DFT results

r2SCAN run on zinc-blende AsGa [F4̄3m, #216], -2.4% uniaxial strain along [110] finished: atomic volume = 22 Å³ per atom; vs expt.: unstrained AsGa (F-43m): volume 22.59 Å³/atom (diffraction)
r2SCAN run on PTi [P6₃/mmc, #194] finished: atomic volume = 15 Å³ per atom
PET-OMAD-S (machine-learned potential) run on YPtSb [F-43m] finished: atomic volume = 23 Å³ per atom; vs expt.: volume 23.05 Å³/atom (diffraction)
PET-MAD-S 1.6 (machine-learned potential) run on GaBP2 [P3m1], at 1.5 GPa finished: atomic volume = 16 Å³ per atom
GFN1-xTB (tight binding) run on cubic AlP, +0.5% biaxial strain in the (001) plane finished: atomic volume = 22 Å³ per atom
PBEsol run on Pd2CuIn [P-6m2] finished: atomic volume = 16 Å³ per atom
PET-OMAD-S (machine-learned potential) run on AgPt [P3̄m1, #164] finished: atomic volume = 16 Å³ per atom
revPBE+D3(BJ) run on alpha-alane (AlH₃), at 5 GPa finished: atomic volume = 7 Å³ per atom; vs expt.: AlH3 (Pnnm) at ambient pressure: volume 9.52 Å³/atom (293 K, diffraction)
LDA run on beta-HgS finished: atomic volume = 25 Å³ per atom; vs expt.: volume 25.05 Å³/atom (diffraction)
LDA run on AlB₃P₄ [P3m1, #156] finished: atomic volume = 13 Å³ per atom
PET-OMat-S (machine-learned potential) run on AgGa₂Ti [P6̄m2, #187] finished: atomic volume = 17 Å³ per atom
PBEsol run on wurtzite AlN, +1% biaxial strain in the (10-10) plane finished: atomic volume = 11 Å³ per atom; vs expt.: unstrained AlN (P63mc): volume 10.43 Å³/atom (diffraction)
LDA run on CGeMo₂ [P6̄m2, #187] finished: atomic volume = 13 Å³ per atom
rSCAN run on ordered Ga₀.₅Al₀.₅P [P3m1, #156] finished: atomic volume = 21 Å³ per atom
PBEsol run on antifluorite Be₂C finished: atomic volume = 7 Å³ per atom; vs expt.: volume 6.77 Å³/atom (diffraction)
PBEsol run on ordered Na₀.₅Li₀.₅Cl [P4/mmm, #123] finished: atomic volume = 19 Å³ per atom
LDA run on AsMgNa [P4/nmm, #129], +1% biaxial strain in the (001) plane finished: atomic volume = 22 Å³ per atom; vs expt.: unstrained AsMgNa (P4/nmm): volume 23.18 Å³/atom (diffraction)
PBE run on Ca2Si [Fm-3m] finished: atomic volume = 31 Å³ per atom
WC run on ordered Si₀.₅Ge₀.₂₅Sn₀.₂₅ [P4̄m2, #115], +2% biaxial strain in the (001) plane finished: atomic volume = 25 Å³ per atom
PET-OMAD-S (machine-learned potential) run on AgAsBr₆Cs₂ [Fm3̄m, #225] finished: atomic volume = 32 Å³ per atom
revPBE run on antiperovskite CMgNi₃, -1.2% biaxial strain in the (001) plane finished: atomic volume = 11 Å³ per atom
LDA run on IIn [P6₃/mmc, #194] finished: atomic volume = 37 Å³ per atom; vs expt.: IIn (Cmcm): volume 37.35 Å³/atom (diffraction)
PET-MAD-S 1.6 (machine-learned potential) run on AgN₂P [I4̄2d, #122] finished: atomic volume = 11 Å³ per atom
PBE run on hexagonal La₂O₃ finished: atomic volume = 17 Å³ per atom; vs expt.: La2O3 (Ia-3): volume 18.62 Å³/atom (diffraction)
PBE run on tetragonal PbTiO3 [P4mm], at 5 GPa finished: atomic volume = 13 Å³ per atom; vs expt.: PbTiO3 (P4mm) at ambient pressure: volume 12.62 Å³/atom (298 K, diffraction)
MS2 run on NbMo [Pm-3m] finished: atomic volume = 16 Å³ per atom
RPBE run on β-SrBr2 [Fm-3m] finished: atomic volume = 37 Å³ per atom; vs expt.: SrBr2 (P4/n): volume 32.22 Å³/atom (diffraction)
r2SCAN run on F₂Hg [Fm3̄m, #225] finished: atomic volume = 14 Å³ per atom; vs expt.: volume 14.17 Å³/atom (diffraction)
PET-OMAD-S (machine-learned potential) run on zinc-blende InP, +0.75% biaxial strain in the (111) plane finished: atomic volume = 26 Å³ per atom; vs expt.: unstrained InP (F-43m): volume 25.27 Å³/atom (diffraction)
PET-OMAD-S (machine-learned potential) run on rock-salt CZr [Fm3̄m, #225], at 16 GPa finished: atomic volume = 12 Å³ per atom; vs expt.: CZr (Fm-3m) at ambient pressure: volume 12.98 Å³/atom (298 K, diffraction)
PBE run on argutite (GeO₂), -3.6% biaxial strain in the (001) plane finished: atomic volume = 9 Å³ per atom; vs expt.: unstrained GeO2 (P42/mnm): volume 9.26 Å³/atom (diffraction)
r2SCAN run on alpha-Li₂O finished: atomic volume = 8 Å³ per atom; vs expt.: volume 8.26 Å³/atom (diffraction)